* SnC (space group No. 186), started as P63mc: r²SCAN V/N 16.1 Å^3/atom
* CoNiGeSi (space group No. 31): SevenNet-0 (machine-learned potential) softest optical mode frequency at q = 0 (negative if unstable) 103.2 cm⁻¹
* ordered CoSi0.25Ge0.75 (space group No. 146), +3% biaxial strain in the (0001) plane: PET-OMat-S (machine-learned potential) strain energy E_s 20.29 meV/atom, mean in-plane normal stress in the tension-positive convention 8.556 GPa
* CoSn (space group Pm-3m): r²SCAN V/N 15.4 Å^3/atom
* HfSeTe (space group No. 187), -1% biaxial strain in the (0001) plane: rev-vdW-DF2 V/N 26.9 Å^3/atom
* AuAg2Sb2 (space group No. 41): PET-OMAD-S (machine-learned potential) softest optical mode frequency at q = 0 (negative if unstable) -43.15 cm⁻¹
* WMoS2Te2 (space group No. 156), +1.6% uniaxial strain along [1-100]: rev-vdW-DF2 average strain perpendicular to the loading direction -0.291 %
* In2GaAlSe6 (space group No. 8): GGA-PBE first-shell ⟨d⟩ at the Se site 2.612 Å
* TiGeO4 (space group No. 14), -3% uniaxial strain along [100]: rigid-ion Morse (force field) strain energy E_s 9.944 meV/atom, axial stress under uniaxial loading (tensile positive) -10.82 GPa
* CoIrAl5 (space group No. 8): GGA-PBE density of states N(E) averaged over approximately E_F ± 0.2 eV 0.428 states/eV per atom
* InBP2 (space group No. 156): PET-MAD-S 1.6 (machine-learned potential) softest optical mode frequency at q = 0 (negative if unstable) 96.83 cm⁻¹
* Rb2O6IBr (space group Cm): MACE-MPA-0 (machine-learned potential) bulk modulus B 16 GPa
* ordered Mg0.75Cd0.25 (space group No. 221), +2.4% uniaxial strain along [001]: GGA-PBEsol calculated density 3.584 g/cm3, mean distance to the closest neighbouring atom 3.086 Å, minimum first-shell distance around Mg 3.086 Å, largest Mg–ligand distance in the first coordination shell 3.137 Å, average strain perpendicular to the loading direction -0.889 %
* Cd3Mg4S4Se3 (space group No. 160): SevenNet-l3i5+D3(BJ) (machine-learned potential) G_H 14.01 GPa, Hill Young's modulus E_H 38.63 GPa, C11 76.90 GPa, C12 44.50 GPa, C13 38.08 GPa, C33 82.61 GPa
* 27R-SiC (space group No. 160): AM05 V/N 10.3 Å^3/atom; vs measured: volume 10.34 Å³/atom (27-layer polytype, diffraction)
* PdAuSn8 (space group No. 21), -1% biaxial strain in the (001) plane: GGA-PBE lattice constant a 6.512 Å, lattice parameter b 11.58 Å, lattice constant c 6.667 Å, calculated density 8.279 g/cm3, mean distance to the closest neighbouring atom 2.830 Å, minimum first-shell distance around Sn 2.820 Å
* 2H-WSSe (space group No. 186), +1% biaxial strain in the (0001) plane: HSE06@PBE computed band gap E_g 1.22 eV; vs measured: WSSe (P3m1): optical gap 1.9 eV (film, 1 layer, 0 K, photoluminescence)
* CsCl-type TmCd: RPBE density of states N(E) averaged over approximately E_F ± 0.2 eV 3.860 states/eV per atom, average Fermi velocity 0.932 10⁵ m/s, spin polarisation near the Fermi level -84.30 %, largest local spin magnetic moment μ_spin 1.531 μ_B
* SiO2 (space group No. 141): DFT-LDA softest optical mode frequency at q = 0 (negative if unstable) 345.3 cm⁻¹, mean high-frequency relative permittivity 3.235, long-wavelength index of refraction (isotropic average) 1.799, linear birefringence (e-ray index minus o-ray index) 0.019; vs measured: SiO2 (cristobalite): refractive index 1.487 (at 589 nm); SiO2 (phase not stated): size of the birefringence 0.009; SiO2 (α-quartz, P3121): electronic permittivity 2.4
* BaCaSn2O6 (space group No. 6): MACE-MPA-0 (machine-learned potential) V/N 14.2 Å^3/atom
* BiPd (space group Pm-3m): GGA-PBE formation enthalpy -0.23 eV/atom
* Ga4Al2P3Sb3 (space group No. 6): PET-OMat-S (machine-learned potential) G_H 33.76 GPa, Hill Young's modulus E_H 84.54 GPa, Poisson's ratio (Voigt–Reuss–Hill average) 0.252, empirically estimated Vickers hardness 5.098 GPa, polycrystalline longitudinal sound velocity 4.848 km s⁻¹, transverse acoustic velocity v_T in polycrystalline form 2.792 km s⁻¹
* orthorhombic NiGe (space group No. 62), +0.8% uniaxial strain along [100]: PW91 density of states N(E) averaged over approximately E_F ± 0.2 eV 0.269 states/eV per atom
* BaSnS3 (space group No. 160), on the lattice of SrSnS3: GGA-PBE mean distance to the closest neighbouring atom 2.798 Å, average of the 6 shortest interatomic distances from the Ba site 3.077 Å